{"compound": "Sr2ZnSi2O7", "space_group": "P-421m", "method": "r2SCAN meta-GGA", "lattice thermal conductivity along a at 300 K by the Boltzmann equation in r2SCAN [W/(m K)]": 2.49, "lattice thermal conductivity along b at 300 K by the Boltzmann equation in r2SCAN [W/(m K)]": 2.49, "lattice thermal conductivity along c at 300 K by the Boltzmann equation in r2SCAN [W/(m K)]": 2.03, "free path beyond which half of the heat is carried at 300 K by the Boltzmann equation in r2SCAN [nm]": 35.3, "mean lattice thermal conductivity with one isotope of each element at 300 K by the Boltzmann equation in r2SCAN [W/(m K)]": 2.35, "share of the heat-carrying phonons' scattering that is by four-phonon collisions at 300 K by the Boltzmann equation in r2SCAN [%]": 12.0}
{"compound": "Ba2Ge2Te5", "space_group": "Pna21", "method": "r2SCAN meta-GGA", "lattice thermal conductivity along a at 300 K by the Boltzmann equation in r2SCAN [W/(m K)]": 0.62, "lattice thermal conductivity along b at 300 K by the Boltzmann equation in r2SCAN [W/(m K)]": 0.63, "lattice thermal conductivity along c at 300 K by the Boltzmann equation in r2SCAN [W/(m K)]": 0.69, "free path beyond which half of the heat is carried at 300 K by the Boltzmann equation in r2SCAN [nm]": 21.7, "mean lattice thermal conductivity with one isotope of each element at 300 K by the Boltzmann equation in r2SCAN [W/(m K)]": 0.66, "share of the heat-carrying phonons' scattering that is by four-phonon collisions at 300 K by the Boltzmann equation in r2SCAN [%]": 6.5}
{"compound": "K₂SiN₂", "space_group": "Ibam", "method": "r2SCAN meta-GGA", "lattice thermal conductivity along a at 300 K by the Boltzmann equation in r2SCAN [W/(m K)]": 1.46, "lattice thermal conductivity along b at 300 K by the Boltzmann equation in r2SCAN [W/(m K)]": 1.21, "lattice thermal conductivity along c at 300 K by the Boltzmann equation in r2SCAN [W/(m K)]": 18.28, "free path beyond which half of the heat is carried at 300 K by the Boltzmann equation in r2SCAN [nm]": 12.1, "mean lattice thermal conductivity with one isotope of each element at 300 K by the Boltzmann equation in r2SCAN [W/(m K)]": 7.32, "share of the heat-carrying phonons' scattering that is by four-phonon collisions at 300 K by the Boltzmann equation in r2SCAN [%]": 9.9}
{"compound": "ordered In₀.₅Ga₁.₅O₃", "space_group": "Cm", "method": "r2SCAN meta-GGA", "lattice thermal conductivity along a at 300 K by the Boltzmann equation in r2SCAN [W/(m K)]": 3.45, "lattice thermal conductivity along b at 300 K by the Boltzmann equation in r2SCAN [W/(m K)]": 5.80, "lattice thermal conductivity along c at 300 K by the Boltzmann equation in r2SCAN [W/(m K)]": 2.26, "free path beyond which half of the heat is carried at 300 K by the Boltzmann equation in r2SCAN [nm]": 12.1, "mean lattice thermal conductivity with one isotope of each element at 300 K by the Boltzmann equation in r2SCAN [W/(m K)]": 3.96, "share of the heat-carrying phonons' scattering that is by four-phonon collisions at 300 K by the Boltzmann equation in r2SCAN [%]": 12.0}
{"compound": "Cs2RbAg3P2", "space_group": "R-3m", "method": "r2SCAN+rVV10", "lattice thermal conductivity along a at 300 K by the Boltzmann equation in r2SCAN [W/(m K)]": 0.53, "lattice thermal conductivity along b at 300 K by the Boltzmann equation in r2SCAN [W/(m K)]": 0.53, "lattice thermal conductivity along c at 300 K by the Boltzmann equation in r2SCAN [W/(m K)]": 0.45, "free path beyond which half of the heat is carried at 300 K by the Boltzmann equation in r2SCAN [nm]": 3.3, "mean lattice thermal conductivity with one isotope of each element at 300 K by the Boltzmann equation in r2SCAN [W/(m K)]": 0.51, "share of the heat-carrying phonons' scattering that is by four-phonon collisions at 300 K by the Boltzmann equation in r2SCAN [%]": 24.6}
{"compound": "LiInTe₂ (lithium indium ditelluride)", "space_group": "I4̄2d", "method": "r2SCAN+rVV10", "lattice thermal conductivity along a at 300 K by the Boltzmann equation in r2SCAN [W/(m K)]": 3.96, "lattice thermal conductivity along b at 300 K by the Boltzmann equation in r2SCAN [W/(m K)]": 3.96, "lattice thermal conductivity along c at 300 K by the Boltzmann equation in r2SCAN [W/(m K)]": 5.28, "free path beyond which half of the heat is carried at 300 K by the Boltzmann equation in r2SCAN [nm]": 110.8, "mean lattice thermal conductivity with one isotope of each element at 300 K by the Boltzmann equation in r2SCAN [W/(m K)]": 4.47, "share of the heat-carrying phonons' scattering that is by four-phonon collisions at 300 K by the Boltzmann equation in r2SCAN [%]": 24.3}
{"compound": "orthorhombic Ba2SiO4", "space_group": "Pnma", "method": "r2SCAN meta-GGA", "lattice thermal conductivity along a at 300 K by the Boltzmann equation in r2SCAN [W/(m K)]": 1.33, "lattice thermal conductivity along b at 300 K by the Boltzmann equation in r2SCAN [W/(m K)]": 1.19, "lattice thermal conductivity along c at 300 K by the Boltzmann equation in r2SCAN [W/(m K)]": 1.02, "free path beyond which half of the heat is carried at 300 K by the Boltzmann equation in r2SCAN [nm]": 8.6, "mean lattice thermal conductivity with one isotope of each element at 300 K by the Boltzmann equation in r2SCAN [W/(m K)]": 1.18, "share of the heat-carrying phonons' scattering that is by four-phonon collisions at 300 K by the Boltzmann equation in r2SCAN [%]": 19.9}
{"compound": "kesterite Ag₂ZnSiS₄", "method": "r2SCAN meta-GGA", "lattice thermal conductivity along a at 300 K by the Boltzmann equation in r2SCAN [W/(m K)]": 0.82, "lattice thermal conductivity along b at 300 K by the Boltzmann equation in r2SCAN [W/(m K)]": 0.82, "lattice thermal conductivity along c at 300 K by the Boltzmann equation in r2SCAN [W/(m K)]": 0.67, "free path beyond which half of the heat is carried at 300 K by the Boltzmann equation in r2SCAN [nm]": 10.8, "mean lattice thermal conductivity with one isotope of each element at 300 K by the Boltzmann equation in r2SCAN [W/(m K)]": 0.78, "share of the heat-carrying phonons' scattering that is by four-phonon collisions at 300 K by the Boltzmann equation in r2SCAN [%]": 32.8}
{"compound": "sulvanite-type copper vanadium selenide", "method": "r2SCAN+rVV10", "lattice thermal conductivity along a at 300 K by the Boltzmann equation in r2SCAN [W/(m K)]": 7.80, "lattice thermal conductivity along b at 300 K by the Boltzmann equation in r2SCAN [W/(m K)]": 7.80, "lattice thermal conductivity along c at 300 K by the Boltzmann equation in r2SCAN [W/(m K)]": 7.80, "free path beyond which half of the heat is carried at 300 K by the Boltzmann equation in r2SCAN [nm]": 130.3, "mean lattice thermal conductivity with one isotope of each element at 300 K by the Boltzmann equation in r2SCAN [W/(m K)]": 7.98, "share of the heat-carrying phonons' scattering that is by four-phonon collisions at 300 K by the Boltzmann equation in r2SCAN [%]": 13.0, "observed": "thermal conductivity = 3.7 W/(m K) (polycrystal, 323 K), thermal conductivity = 4.27 W/(m K) (295 K, laser flash)"}
{"compound": "orthorhombic lanthanum lutetium oxide", "method": "r2SCAN meta-GGA", "lattice thermal conductivity along a at 300 K by the Boltzmann equation in r2SCAN [W/(m K)]": 2.81, "lattice thermal conductivity along b at 300 K by the Boltzmann equation in r2SCAN [W/(m K)]": 2.87, "lattice thermal conductivity along c at 300 K by the Boltzmann equation in r2SCAN [W/(m K)]": 2.76, "free path beyond which half of the heat is carried at 300 K by the Boltzmann equation in r2SCAN [nm]": 38.5, "mean lattice thermal conductivity with one isotope of each element at 300 K by the Boltzmann equation in r2SCAN [W/(m K)]": 2.82, "share of the heat-carrying phonons' scattering that is by four-phonon collisions at 300 K by the Boltzmann equation in r2SCAN [%]": 19.1}
{"compound": "CaHfN₂ (calcium hafnium nitride)", "space_group": "R3̄m", "method": "r2SCAN meta-GGA", "lattice thermal conductivity along a at 300 K by the Boltzmann equation in r2SCAN [W/(m K)]": 16.83, "lattice thermal conductivity along b at 300 K by the Boltzmann equation in r2SCAN [W/(m K)]": 16.83, "lattice thermal conductivity along c at 300 K by the Boltzmann equation in r2SCAN [W/(m K)]": 10.29, "free path beyond which half of the heat is carried at 300 K by the Boltzmann equation in r2SCAN [nm]": 29.4, "mean lattice thermal conductivity with one isotope of each element at 300 K by the Boltzmann equation in r2SCAN [W/(m K)]": 14.97, "share of the heat-carrying phonons' scattering that is by four-phonon collisions in r2SCAN at 300 K [%]": 7.88}
{"compound": "LaTa₃O₉ (lanthanum tantalum oxide)", "space_group": "P2₁/m", "method": "r2SCAN meta-GGA", "lattice thermal conductivity along a at 300 K by the Boltzmann equation in r2SCAN [W/(m K)]": 1.36, "lattice thermal conductivity along b at 300 K by the Boltzmann equation in r2SCAN [W/(m K)]": 1.81, "lattice thermal conductivity along c at 300 K by the Boltzmann equation in r2SCAN [W/(m K)]": 1.43, "free path beyond which half of the heat is carried at 300 K by the Boltzmann equation in r2SCAN [nm]": 5.3, "mean lattice thermal conductivity with one isotope of each element at 300 K by the Boltzmann equation in r2SCAN [W/(m K)]": 1.51, "share of the heat-carrying phonons' scattering that is by four-phonon collisions at 300 K by the Boltzmann equation in r2SCAN [%]": 16.7}
{"compound": "LiAlTe₂ (lithium aluminum ditelluride)", "space_group": "I4̄2d", "method": "r2SCAN meta-GGA", "lattice thermal conductivity along a at 300 K by the Boltzmann equation in r2SCAN [W/(m K)]": 6.38, "lattice thermal conductivity along b at 300 K by the Boltzmann equation in r2SCAN [W/(m K)]": 6.38, "lattice thermal conductivity along c at 300 K by the Boltzmann equation in r2SCAN [W/(m K)]": 8.62, "free path beyond which half of the heat is carried at 300 K by the Boltzmann equation in r2SCAN [nm]": 113.7, "mean lattice thermal conductivity with one isotope of each element at 300 K by the Boltzmann equation in r2SCAN [W/(m K)]": 7.44, "share of the heat-carrying phonons' scattering that is by four-phonon collisions at 300 K by the Boltzmann equation in r2SCAN [%]": 14.0}
{"compound": "ErTeI", "space_group": "Pmmn", "method": "r2SCAN+rVV10", "lattice thermal conductivity along a at 300 K by the Boltzmann equation in r2SCAN [W/(m K)]": 4.40, "lattice thermal conductivity along b at 300 K by the Boltzmann equation in r2SCAN [W/(m K)]": 4.09, "lattice thermal conductivity along c at 300 K by the Boltzmann equation in r2SCAN [W/(m K)]": 0.57, "free path beyond which half of the heat is carried at 300 K by the Boltzmann equation in r2SCAN [nm]": 22.7, "mean lattice thermal conductivity with one isotope of each element at 300 K by the Boltzmann equation in r2SCAN [W/(m K)]": 3.04, "share of the heat-carrying phonons' scattering that is by four-phonon collisions at 300 K by the Boltzmann equation in r2SCAN [%]": 15.1}
{"compound": "MgIn₂GeN₄", "space_group": "I4̄2m", "method": "r2SCAN+rVV10", "lattice thermal conductivity along a at 300 K by the Boltzmann equation in r2SCAN [W/(m K)]": 65.85, "lattice thermal conductivity along b at 300 K by the Boltzmann equation in r2SCAN [W/(m K)]": 65.85, "lattice thermal conductivity along c at 300 K by the Boltzmann equation in r2SCAN [W/(m K)]": 60.10, "free path beyond which half of the heat is carried at 300 K by the Boltzmann equation in r2SCAN [nm]": 277.3, "mean lattice thermal conductivity with one isotope of each element at 300 K by the Boltzmann equation in r2SCAN [W/(m K)]": 66.55, "share of the heat-carrying phonons' scattering that is by four-phonon collisions in r2SCAN with dispersion forces at 300 K [%]": 4.08}
{"compound": "BaCdSbF", "space_group": "P4/nmm", "method": "r2SCAN meta-GGA", "lattice thermal conductivity along a at 300 K by the Boltzmann equation in r2SCAN [W/(m K)]": 2.46, "lattice thermal conductivity along b at 300 K by the Boltzmann equation in r2SCAN [W/(m K)]": 2.46, "lattice thermal conductivity along c at 300 K by the Boltzmann equation in r2SCAN [W/(m K)]": 1.52, "free path beyond which half of the heat is carried at 300 K by the Boltzmann equation in r2SCAN [nm]": 28.8, "mean lattice thermal conductivity with one isotope of each element at 300 K by the Boltzmann equation in r2SCAN [W/(m K)]": 2.15, "share of the heat-carrying phonons' scattering that is by four-phonon collisions at 300 K by the Boltzmann equation in r2SCAN [%]": 9.0}
{"compound": "Rb₂Zn₅As₄ (rubidium zinc arsenide)", "space_group": "Cmcm", "method": "r2SCAN meta-GGA", "lattice thermal conductivity along a at 300 K by the Boltzmann equation in r2SCAN [W/(m K)]": 1.64, "lattice thermal conductivity along b at 300 K by the Boltzmann equation in r2SCAN [W/(m K)]": 1.10, "lattice thermal conductivity along c at 300 K by the Boltzmann equation in r2SCAN [W/(m K)]": 1.60, "free path beyond which half of the heat is carried at 300 K by the Boltzmann equation in r2SCAN [nm]": 25.8, "mean lattice thermal conductivity with one isotope of each element at 300 K by the Boltzmann equation in r2SCAN [W/(m K)]": 1.45, "share of the heat-carrying phonons' scattering that is by four-phonon collisions at 300 K by the Boltzmann equation in r2SCAN [%]": 7.0}
{"compound": "CdInPS", "space_group": "R3m", "method": "r2SCAN meta-GGA", "lattice thermal conductivity along a at 300 K by the Boltzmann equation in r2SCAN [W/(m K)]": 18.90, "lattice thermal conductivity along b at 300 K by the Boltzmann equation in r2SCAN [W/(m K)]": 18.90, "lattice thermal conductivity along c at 300 K by the Boltzmann equation in r2SCAN [W/(m K)]": 17.74, "free path beyond which half of the heat is carried at 300 K by the Boltzmann equation in r2SCAN [nm]": 222.1, "mean lattice thermal conductivity with one isotope of each element at 300 K by the Boltzmann equation in r2SCAN [W/(m K)]": 19.13, "share of the heat-carrying phonons' scattering that is by four-phonon collisions at 300 K by the Boltzmann equation in r2SCAN [%]": 23.5}
{"compound": "Ca2MgAs2", "space_group": "Cmc21", "method": "r2SCAN+rVV10", "lattice thermal conductivity along a at 300 K by the Boltzmann equation in r2SCAN [W/(m K)]": 4.01, "lattice thermal conductivity along b at 300 K by the Boltzmann equation in r2SCAN [W/(m K)]": 2.60, "lattice thermal conductivity along c at 300 K by the Boltzmann equation in r2SCAN [W/(m K)]": 2.99, "free path beyond which half of the heat is carried at 300 K by the Boltzmann equation in r2SCAN [nm]": 25.0, "mean lattice thermal conductivity with one isotope of each element at 300 K by the Boltzmann equation in r2SCAN [W/(m K)]": 3.23, "share of the heat-carrying phonons' scattering that is by four-phonon collisions at 300 K by the Boltzmann equation in r2SCAN [%]": 4.9}
{"compound": "BaZnPF", "space_group": "P4/nmm", "method": "r2SCAN meta-GGA", "lattice thermal conductivity along a at 300 K by the Boltzmann equation in r2SCAN [W/(m K)]": 5.31, "lattice thermal conductivity along b at 300 K by the Boltzmann equation in r2SCAN [W/(m K)]": 5.31, "lattice thermal conductivity along c at 300 K by the Boltzmann equation in r2SCAN [W/(m K)]": 3.76, "free path beyond which half of the heat is carried at 300 K by the Boltzmann equation in r2SCAN [nm]": 29.8, "mean lattice thermal conductivity with one isotope of each element at 300 K by the Boltzmann equation in r2SCAN [W/(m K)]": 4.85, "share of the heat-carrying phonons' scattering that is by four-phonon collisions at 300 K by the Boltzmann equation in r2SCAN [%]": 6.7}
{"compound": "AgZnInSe₃ (silver zinc indium selenide)", "space_group": "Cm", "method": "r2SCAN meta-GGA", "lattice thermal conductivity along a at 300 K by the Boltzmann equation in r2SCAN [W/(m K)]": 1.59, "lattice thermal conductivity along b at 300 K by the Boltzmann equation in r2SCAN [W/(m K)]": 2.12, "lattice thermal conductivity along c at 300 K by the Boltzmann equation in r2SCAN [W/(m K)]": 1.59, "free path beyond which half of the heat is carried at 300 K by the Boltzmann equation in r2SCAN [nm]": 49.7, "mean lattice thermal conductivity with one isotope of each element at 300 K by the Boltzmann equation in r2SCAN [W/(m K)]": 1.80, "share of the heat-carrying phonons' scattering that is by four-phonon collisions at 300 K by the Boltzmann equation in r2SCAN [%]": 31.3}
{"compound": "zinc blende Ge₀.₅Si₀.₅", "method": "r2SCAN+rVV10", "lattice thermal conductivity along a at 300 K by the Boltzmann equation in r2SCAN [W/(m K)]": 136.73, "lattice thermal conductivity along b at 300 K by the Boltzmann equation in r2SCAN [W/(m K)]": 136.73, "lattice thermal conductivity along c at 300 K by the Boltzmann equation in r2SCAN [W/(m K)]": 136.73, "free path beyond which half of the heat is carried at 300 K by the Boltzmann equation in r2SCAN [nm]": 845.5, "mean lattice thermal conductivity with one isotope of each element at 300 K by the Boltzmann equation in r2SCAN [W/(m K)]": 203.96, "share of the heat-carrying phonons' scattering that is by four-phonon collisions at 300 K by the Boltzmann equation in r2SCAN [%]": 12.0}
{"compound": "Ag₂CdSiS₄", "space_group": "I4̄2m", "method": "r2SCAN meta-GGA", "lattice thermal conductivity along a at 300 K by the Boltzmann equation in r2SCAN [W/(m K)]": 0.66, "lattice thermal conductivity along b at 300 K by the Boltzmann equation in r2SCAN [W/(m K)]": 0.66, "lattice thermal conductivity along c at 300 K by the Boltzmann equation in r2SCAN [W/(m K)]": 0.49, "free path beyond which half of the heat is carried at 300 K by the Boltzmann equation in r2SCAN [nm]": 7.9, "mean lattice thermal conductivity with one isotope of each element at 300 K by the Boltzmann equation in r2SCAN [W/(m K)]": 0.61, "share of the heat-carrying phonons' scattering that is by four-phonon collisions at 300 K by the Boltzmann equation in r2SCAN [%]": 32.9}
{"compound": "HfTiO4", "space_group": "P21212", "method": "r2SCAN meta-GGA", "lattice thermal conductivity along a at 300 K by the Boltzmann equation in r2SCAN [W/(m K)]": 5.02, "lattice thermal conductivity along b at 300 K by the Boltzmann equation in r2SCAN [W/(m K)]": 6.32, "lattice thermal conductivity along c at 300 K by the Boltzmann equation in r2SCAN [W/(m K)]": 3.41, "free path beyond which half of the heat is carried at 300 K by the Boltzmann equation in r2SCAN [nm]": 33.3, "mean lattice thermal conductivity with one isotope of each element at 300 K by the Boltzmann equation in r2SCAN [W/(m K)]": 4.93, "share of the heat-carrying phonons' scattering that is by four-phonon collisions at 300 K by the Boltzmann equation in r2SCAN [%]": 7.5}